First-principles data

* IrRhSe6Sr in P312: DFT (r2SCAN) single-crystal elastic constant C33 72.48 GPa, single-crystal elastic constant C44 22.73 GPa, Poisson's ratio (Voigt–Reuss–Hill average) 0.360, longitudinal acoustic velocity (polycrystalline average) 3.885 km/s, shear sound speed (polycrystalline) 1.815 km/s, Debye temperature (elastic) 211.6 K
* GeSi2C2Sn in P3m1: RPA@PBEsol (remark: doubtful: it includes the strain energy of another functional's geometry) E_form 0.43 eV/atom
* FeMn2Ni in Pmm2, at 4 GPa: DFT (LDA) density of states within about 0.2 eV of the Fermi energy 1.114 states/eV per atom, average band velocity magnitude at EF 2.311 10⁵ m/s
* AlGaN2 in Pmn21: hybrid DFT (HSE06) theoretical smallest direct gap 4.269 eV
* β-tungsten silicide, -1% biaxial strain in the (10-10) plane: DFT (r2SCAN) (remark: without LO-TO splitting) highest phonon wavenumber at q = 0 (without LO–TO splitting) 438 1/cm; vs measured: WSi2 (I4/mmm): highest zone-centre phonon = 450 cm⁻¹ (film, Raman scattering)
* AlAs2In4P3 in Imm2: DFT (r2SCAN) E_form -0.43 eV/atom
* TiV2Mn3 in P4/mmm: DFT-PBEsol density of states within about 0.4 eV of the Fermi energy 0.619 states/eV per atom, electron spin polarization in an energy window around EF -13.37 %, largest on-site spin moment 0.368 μ_B
* K4Na3LiS2Se2 in Fmm2: vdW-DF-cx conduction-band effective mass 0.28 m₀
* Ca2Rh3Sb in R-3m: DFT (r2SCAN) ρ_calc 7.424 g/cm³, average nearest-neighbour interatomic distance 2.779 Å, lattice constant a 5.627 Å, unit-cell parameter c 12.49 Å, mean bond length between the Sb site and its 6 nearest neighbours 2.641 Å
* BaLu4O8Pb in Amm2: MACE-MPA-0 (machine-learned potential) Debye temperature (elastic) 317.0 K
* CGe4SiSn2 in Fmm2: rSCAN (remark: doubtful: it includes the strain energy of another functional's geometry) enthalpy of mixing ΔH_mix from the Pmm2 end members SnGe2C and SnGe2Si -28.55 meV/atom
* Cl2Cu3IN in Pm: MACE-MPA-0 (machine-learned potential) (remark: without LO-TO splitting) highest phonon wavenumber at q = 0 (without LO–TO splitting) 560 1/cm
* boron nitride (BN) in Fmm2, +3.6% shear strain between [001] and [010]: r²SCAN+rVV10 strain energy -0.140 meV/atom, shearing stress (τ) -0.136 GPa
* AlCo4Ga5Pt2 in I4/mmm: hybrid DFT (HSE06) theoretical Eg 0.00 eV
* BaPb3Ga4O10 in P1: SevenNet-0 (machine-learned potential) wavenumber of the lowest-lying optical phonon at the Brillouin zone centre (negative if imaginary) 36.59 1/cm
* Ba2AuP in R-3m: DFT-PBEsol wavenumber of the lowest-lying optical phonon at the Brillouin zone centre (negative if imaginary) 57.21 1/cm
* NaAgAl2S4 in I-4, +2% biaxial strain in the (001) plane: PBEsol+D3(BJ) theoretical Eg 2.15 eV
* calcium pernitride (CaN2) in I4/mmm: DFT (r2SCAN) bulk resistivity at room temperature 15.5 micro-ohm cm
* Al2InO6Sc in P-3m1, at 8 GPa: DFT (r2SCAN) volume 10.3 Å³ per atom
* HfNbV4 in F-43m: hybrid DFT (HSE06) theoretical Eg 0.00 eV
* NbMoCo6 in P4/mmm: DFT-PBEsol (remark: without LO-TO splitting) highest phonon wavenumber at q = 0 (without LO–TO splitting) 251 1/cm
* mercury(II) selenide (HgSe) in Cmc21: DFT (LDA) volume 28.1 Å³ per atom; vs measured: HgSe (F-43m): volume = 28.07 Å³/atom (diffraction)
* C3Cd3Se in P-6m2: SevenNet-l3i5 (machine-learned potential) volume 17.0 Å³ per atom
* LaGa6Si in P4/mmm, on the lattice of LaGa6Al: hybrid DFT (HSE06) (remark: doubtful) density of states within about 0.2 eV of the Fermi energy 0.316 states/eV per atom